Within PBEsol+DMFT at 600 K with a fixed double counting, Ni8GeSi2 (Immm) is found to have a magnetic ions' share of the states at the poorer edge of the gap by DMFT, taken as 0 if there is no gap or a wide band sets it of 0.00 %.

The (11-1) surface of Ba2NdRuO6 (C2/m) was studied in DFT (r2SCAN), where its surface energy equals 1.01 J/m².

Within hybrid DFT (HSE06), CuTaO3 (R-3c) is found to have a theoretical band gap of 2.10 eV. As measured, it has a band gap of 2.23 eV (powder, diffuse reflectance).

MgZn2P2 (P-3m1) was studied in the RPA on the volume (on r²SCAN's orbitals), where its volume by the RPA equals 17.35 Å³ per atom.

Within DFT (PBEsol), Hf5CuSn3 (11-20) (P6_3/mcm) is found to have a surface energy of 1.82 J/m².

Within r²SCAN+rVV10, the (0001) surface of 1T-PtS2 (P-3m1) is found to have an ionization potential of 5.99 eV.

gallium(III) sulfide (Imm2) was studied in r²SCAN+rVV10, where its formation energy equals -0.81 eV per atom. In experiments on Ga2S3 (Cc), the formation enthalpy is -122.8 kcal/mol (298 K).

MAX-phase Ti2GaN was studied in r²SCAN, Reuss's bound at 300 K, where its Reuss bulk modulus at 300 K by r2SCAN equals 164.2 GPa. Experimentally, it has a bulk modulus of 189 GPa (hexagonal, fit to compression data up to about 50 GPa).

Within hybrid DFT (HSE06), Y3ScO6 (R-3) is found to have a theoretical least direct gap of 6.22 eV and a theoretical band gap with spin-orbit coupling of 6.20 eV.

TaFe (R-3m) was studied in r²SCAN+DMFT at 600 K with a fixed double counting, paramagnetic, where its paramagnet's gap by DMFT equals 0.0 eV, its largest instantaneous local moment along one axis by DMFT equals 1.92 μB and its lasting local moment by DMFT equals 0.72 μB.

V2Ru3In (P4/mmm) was studied in DFT (r2SCAN) (remark: the magnetic order is undecided), where its largest atomic moment equals 0.42 μB, its magnetisation equals 0.10 T, its size of the spin polarisation at Fermi level equals 51 % and its lead of parallel spins over the best other order equals 1 meV per magnetic atom.

Na13Pb2 (0 1 0) (P-1) was studied in DFT (r2SCAN), where its surface energy equals 0.27 J/m².